DFT results

GW (G₀W₀@PBE) predicts that tetragonal yttrium oxide chloride (P4/nmm) ([001]–[100] shear strain: +2.25%) has a calculated band gap of 6.84 eV.

DFT-LDA predicts that SnGeTe4 (P-3m1) has a Voigt–Reuss–Hill shear modulus of 13.16 GPa, a Hill Young's modulus E_H of 36.64 GPa, an elastic stiffness c11 of 75.19 GPa, an elastic stiffness c12 of 40.32 GPa, an elastic stiffness c13 of 50.91 GPa and an elastic stiffness c33 of 77.68 GPa.

GGA-PBE predicts that HfTi2VO8 (Pmmm) (uniaxial strain ε = +2% along [001]) has a unit cell dimension a of 3.011 angstrom, a b of 6.611 angstrom, a c of 6.767 angstrom, a ρ_calc of 5.586 g/cm³, an avg. NN distance r_NN of 1.970 angstrom and a distance from oxygen to the closest atom in its first coordination shell of 1.932 angstrom.

GGA-PBEsol predicts that YCd3 (Fm-3m) has a mean density of states in a window of roughly ±0.2 eV centred on E_F of 0.325 states/eV per atom, an average Fermi velocity of 8.181 10⁵ m/s, a Voigt–Reuss–Hill shear modulus of 26.66 GPa, a Hill Young's modulus E_H of 70.87 GPa, an elastic stiffness c11 of 87.42 GPa and an elastic stiffness c12 of 59.94 GPa.

GGA-PBE gives CuGa2Al3O8 (P1) an electron band mass of 0.62 m₀.

r²SCAN predicts that Ta3VO10 (Pm) (-1.5% biaxial strain in the (100) plane) has an elastic strain energy of 8.385 meV/atom and a mean biaxial stress (tension positive) of -6.688 GPa.

PBE+D3(BJ) predicts that PbSiP2 (R3m) (under an applied pressure of 4 GPa) (remark: doubtful: the k-mesh, or the interpolation on it, may be too coarse; without LO-TO splitting) has a highest-frequency Γ mode without LO–TO splitting of 544 1/cm.

GGA-PBEsol predicts that HfZrSi2O8 (C222) has a ΔH_f of -2.96 eV per atom.

HSE03 predicts that RbV2O5 (Pmmn) has a largest atomic spin magnetic moment of 0.420 μB.

DFT-LDA predicts that scandium orthoaluminate (ScAlO3) (Cm) has a calculated direct gap E_g,dir of 4.189 eV.

GGA-PBEsol predicts that Fe3SnC (Pm-3m) has a mean atomic volume of 11.0 Å^3/atom.

SCAN predicts that SnSi6Ge7 (R3) (ε_biax = +1.6% in the (0001) plane) has an electron band mass of 0.14 m₀.

GGA-PBE gives Ga5Al3N8 (Cm) (Cm site ordering, fraction of unlike pairs = 58%) an energy per atom referenced to the P3m1 atomic arrangement of -2.602 meV/atom.

GGA-PBE gives nickel(II) selenide (NiSe) (Fm-3m) a mean atomic volume of 15.7 Å^3/atom. When NiSe (P63/mmc) is measured, the volume is 15.55 Å³/atom (diffraction).

PW91 predicts that a nanosheet of ZrVSe2Te2 (strained +1.6% along both in-plane axes) has a mean density of states in a window of roughly ±0.2 eV centred on E_F of 0.583 states/eV per atom, a spin polarization near the Fermi level of 70.17 % and a largest atomic spin magnetic moment of 1.308 μB.

r²SCAN gives CdInAlO4 (R3m) an electron band mass of 0.26 m₀.

GGA-PBEsol predicts that LuYAl2O6 (I-42m) (lattice parameters set to LaYAl2O6 values) has an avg. NN distance r_NN of 1.989 angstrom and an average Lu-site bond length (12 nearest neighbors) of 2.654 angstrom.

MACE-MPA-0 (machine-learned potential) gives BaSrZr2O6 (Pmm2) (remark: without LO-TO splitting) a highest-frequency Γ mode without LO–TO splitting of 747 1/cm.

GGA-PBE gives ScBN2 (P3m1) a ρ_calc of 3.451 g/cm³, an avg. NN distance r_NN of 1.731 angstrom, a unit cell dimension a of 3.023 angstrom, a c of 10.19 angstrom and an average Sc-site bond length (4 nearest neighbors) of 2.018 angstrom.

r²SCAN predicts that LiVOF2 (C2/c) has a magnetic moment per atom of 0.00 μB/atom.

r²SCAN predicts that Zn6SeTe5 (P3m1) (uniaxial strain ε = +2% along [1-100]) has an electron band mass of 0.17 m₀.

GGA-PBE predicts that Fe5Co2PdNi2 (P4/mmm) (+1.5% uniaxial strain along [001], other dimensions held) has a magnetic moment per atom of 1.90 μB/atom.

PET-OMAD-S (machine-learned potential) gives Y6SiC2Pb (P4/mmm) (remark: without LO-TO splitting) a highest-frequency Γ mode without LO–TO splitting of 509 1/cm.

GGA-PBE predicts that TiSi4C5 (R3m) has a ΔH_f of -0.20 eV per atom.

DFT-LDA predicts that ZrTaN2 (P-6) (remark: doubtful) has a mean density of states in a window of roughly ±0.4 eV centred on E_F of 0.411 states/eV per atom.

RPBE predicts that niobium metal (Nb) has a mean atomic volume of 18.5 Å^3/atom. As measured, Nb (Im-3m) has a volume of 17.98 Å³/atom (diffraction).

PET-OMat-S (machine-learned potential) predicts that AlB3N4 (P-4m2) (ε_biax = +1.5% in the (110) plane) has a mean atomic volume of 7.1 Å^3/atom.

GGA-PBEsol predicts that Sc2GaAlO6 (Cm) has a mean atomic volume of 11.0 Å^3/atom.

r²SCAN gives a nanosheet of BiSbI6 (+1% uniaxial strain along the shortest lattice vector) an ionization energy of 6.57 eV.

GGA-PBE predicts that WMn2Sn (Fm-3m) (+1.2% biaxial strain in the (001) plane) has an average Fermi velocity of 2.728 10⁵ m/s, an elastic strain energy of 4.816 meV/atom and a mean biaxial stress (tension positive) of 4.627 GPa.

GGA-PBE predicts that Sn3PO4F3 (R3) (uniaxial strain ε = -0.8% along [1-100]) has a mean atomic volume of 18.7 Å^3/atom. Experimentally, unstrained Sn3PO4F3 (R3) has a volume of 17.34 Å³/atom (diffraction).

PET-OMat-S (machine-learned potential) predicts that a nanosheet of WMoS4 (strained -1% along both in-plane axes) has an elastic strain energy of 2.834 meV/atom and an average in-plane stress σ_2D (+ tensile, − compressive) of -1.598 N/m.